Computed values

Formula	Symmetry	Case	Functional	Result	measured
Ta-Os-Ga compound Ta₂Os₂Ga	R3̄m	-	r²SCAN	mean atomic volume 15.5 A^3/atom	-
TlI-type thallium bromide	-	-	GGA-PBE	density 6.43 g cm⁻³; energy relative to the most stable decomposition products 21 meV/atom; cohesive energy of the solid 2.55 eV/atom	TlBr (B2, Pm-3m): density 7.557 g/cm³; TlBr (Pm-3m): cohesive energy 2.4 eV per atom
half-Heusler ZrPtSn	-	-	PBE0	theoretical direct band gap 2.83 eV; density 10.47 g cm⁻³	-
rubidium potassium rhodium fluoride Rb₂KRhF₆	Fm3̄m	-	r²SCAN	modulus of rigidity 17 GPa; modulus of elasticity in tension 44 GPa	-
BaGaH5	Pmn21	-	r²SCAN	formation energy -0.34 eV/atom	-
K₃La₃Te₂S₄	R3̄m	-	DD-r2SCANH with spin-orbit coupling	DD-r2SCANH minimum direct gap minus fundamental gap 0.78 eV	-
ZnCr₂TeSe₃	Imm2	-	r²SCAN	formation energy -0.75 eV/atom	-
tantalum cobalt germanide Ta₇CoGe₂	Cmc2₁	-	GGA-PBE	mean atomic volume 17.2 A^3/atom	-
thallium beryllium fluoride TlBe₂F₅	P4₁32	-	r²SCAN	formation energy -3.10 eV/atom	-
TaBeB	P-6m2	-	r²SCAN	modulus of rigidity 240 GPa; modulus of elasticity in tension 547 GPa	-
CuMn₂O₄ (copper manganite)	P2/m	-	r2SCAN+rVV10	mean atomic volume 12.2 A^3/atom	CuMn2O4 (Fd-3m): volume 10.25 Å³/atom (diffraction)
rubidium silver selenide RbAgSe	P6̄m2	-	HSE	theoretical bandgap energy 1.00 eV	-
tetragonal strontium stannate	I4/mcm	-	HSE	formation energy -2.27 eV/atom	-
CrCO₃	C2/m	u: 7.3, double counting: following, kelvin: 600	PBEsol+DMFT at 600 K with U = 7.3 eV	proportion of states on the magnetic ions at the poorer edge of the DMFT band gap, defined as 0 if the gap is absent or set by a broad band 53 %	-
Fr₂GeH₆	Fm3̄m	gap: HSE06, wavelength: 589, thickness: 500	r2SCAN with independent particles and HSE06's gap	IPA optical dielectric constant 3.34	-
Pb₂HgO₂Br₂	C2/m	-	r2SCAN+rVV10	formation energy -1.06 eV/atom	-
Ti₂ClF₅	Amm2	-	r2SCAN+rVV10	total magnetic moment per atom 0.25 μB per atom	-
β-beryllium oxide	-	-	r²SCAN	bulk modulus B 213 GPa	BeO (P63mc): bulk modulus 220.1 GPa (298 K, isothermal)
TaSi₂N₄	P6̄m2	-	GGA-PBE	mean atomic volume 12.8 A^3/atom	-
Na-Li-Bi compound NaLi₂Bi	P6₃/mmc	-	GGA-PBE	mean atomic volume 25.1 A^3/atom	-
calcium manganese oxide CaMnO₂	R3̄m	-	r2SCAN+U	maximum on-site magnetic moment 4.31 Bohr magnetons; volume magnetization μ0M 0.00 T; magnetic energy difference ΔE = E_other − EFM (lowest-energy other order) -11 meV per magnetic atom	-
MgIn2Se4	I-42m	-	QSGW	minimum vertical gap Eg,dir in qsGW 2.93 eV	-
Li2CoSiO4	P1	-	r2SCAN+U	magnetic energy difference ΔE = E_other − EFM (lowest-energy other order) -4.5 meV per magnetic atom	-
K₃BiCo₂W₂O₁₂	P4₂/nnm	-	r2SCAN+U	total magnetic moment per atom 0.00 μB per atom	-